First-principles data

We ran DFT (PBEsol) on MgZnGeO4 [No. 74] and found that its maximum distance from O to its first-shell neighbors is 2.155 Å.
When Zr2SiGeO8 [No. 82] is calculated with HSE06@PBE, the computed VBM–CBM gap is 6.20 eV.
We ran PBE+D3(BJ) on zirconium molybdenum telluride (ZrMoTe4) [No. 31] and found that its density of states within about 0.4 eV of the Fermi energy is 0.544 states/eV per atom.
When antiperovskite Sc3InB [No. 221] (P = 6 GPa) is calculated with DFT (PBEsol), the atomic volume is 18.7 Å3/atom. In the lab, Sc3InB (Pm-3m) at ambient pressure shows a volume of 18.96 Å³/atom (diffraction).
We ran MACE-MPA-0 (machine-learned potential) on In2NAs [Pmn21] (+2.4% biaxial strain in the (001) plane) (remark: without LO-TO splitting) and found that its ω_max(Γ) is 454 1/cm.
When scandium indium yttrium oxide (ScInY2O6) [No. 146] (under biaxial strain of -3% in the (10-10) plane) is calculated with DFT (PBEsol) (remark: doubtful), the reciprocal of the direction-averaged inverse hole effective mass is 2.314 m_0.
We ran DFT (PBE) on hexagonal GaN and found that its computed VBM–CBM gap is 1.93 eV. Measurements on it find a band gap of 3.45 eV (wurtzite, 298 K).
When iridium platinum silicide (IrPt3Si4) [No. 6] (-2% strain applied along the [001] axis) is calculated with DFT (PBEsol), the atomic volume is 14.5 Å3/atom.